DFT results

We ran TPSS on LaFe2Ge2 (I4/mmm) and found that its density of electronic states g(E) within roughly 0.2 eV on either side of the Fermi level is 0.796 states/eV per atom. We ran PBE on Au2IrV2C5 (Imm2) and found that its cell length a is 2.674 Å, its lattice constant b is 12.26 Å and its cell parameter along the c axis is 6.589 Å. We ran r²SCAN on manganese ditelluride (Pa-3, no. 205) (remark: doubtful) and found that its atomic volume is 29 Å3/atom. When ordered Si0.5Ge0.5 (Pmma, no. 51) (biaxially strained by -2.4% in the (100) plane) is calculated with MACE-MPA-0 (machine-learned potential) (remark: without LO-TO splitting), the maximum zone-center phonon frequency (no LO-TO splitting) is 435 cm^-1. Experiment gives Si0.5Ge0.5 (diamond-type random alloy, Fd-3m) a highest zone-centre phonon of 490 cm⁻¹ (film, 300 K, Raman scattering). We ran PBE+D4 on low cristobalite (silicon(IV) oxide) (uniaxially strained by +2% along [110], zero transverse strain) and found that its theoretical minimum direct band gap is 5.378 eV. Measurements on unstrained SiO2 (P42/mnm) find an optical gap of 8.75 eV (single crystal, 290 K, optical absorption threshold). We ran LDA on Sn2GeSi (P-4m2) and found that its formation energy per atom is 0.1 eV atom⁻¹. We ran MACE-MPA-0+D3(BJ) (machine-learned potential) on zinc tin trioxide (R3m, no. 160) and found that its atomic volume is 12 Å3/atom. When AlAs2Ga2Sb (P3m1, no. 156) (uniaxially strained by -1% along [11-20]) is calculated with PET-OMat-S+D3(BJ) (machine-learned potential) (remark: without LO-TO splitting), the maximum zone-center phonon frequency (no LO-TO splitting) is 366 cm^-1. We ran LDA on Pb2SSe (P4/mmm) and found that its atomic volume is 26 Å3/atom. When sodium tetrafluoroantimonate(III) (R-3m, no. 166) is calculated with PBE, the shear modulus (VRH average) is 21.75 GPa, the E_VRH is 56.82 GPa, the C11 is 99.21 GPa, the C12 is 49.93 GPa and the C13 is 27.06 GPa. When AgNiSn (I4/mmm, no. 139) is calculated with PBEsol, the min. optical phonon freq. at Γ (imag. as negative) is 78.87 cm^-1. When Rh2Si2Y (I4/mmm, no. 139) (at 4 gigapascals) is calculated with MACE-MPA-0 (machine-learned potential), the atomic volume is 16 Å3/atom. We ran LDA on NaO2STa (P4/mmm, no. 123) (biaxially strained by -2% in the (110) plane) and found that its relative change in the (110) interplanar spacing is 1.374 %. When ordered Hf0.25Ti0.75Si2 (Amm2, no. 38) is calculated with WC (remark: doubtful: it includes the strain energy of another functional's geometry), the formation energy per atom is -0.6 eV atom⁻¹. We ran r²SCAN on Pb2FeTaO6 (Fm-3m) (+2% uniaxial strain along [111]) (remark: not the ground state) and found that its largest single-site spin moment (m_max) is 3.969 Bohr magnetons, its energy relative to the unstrained structure is 3.695 meV atom⁻¹ and its uniaxial normal stress (compression negative) is 4.556 GPa. Experiment gives unstrained Pb2FeTaO6 (alloy, R3m) an ordered moment of 3.08 μB (for Fe, 10 K, neutron powder diffraction). We ran PET-MAD-S 1.6 (machine-learned potential) on Ag2Cu3PdSn2 (Pm, no. 6) (uniaxially strained by -1.6% along [100]) and found that its energy relative to the unstrained structure is 0.931 meV atom⁻¹ and its uniaxial normal stress (compression negative) is -1.179 GPa.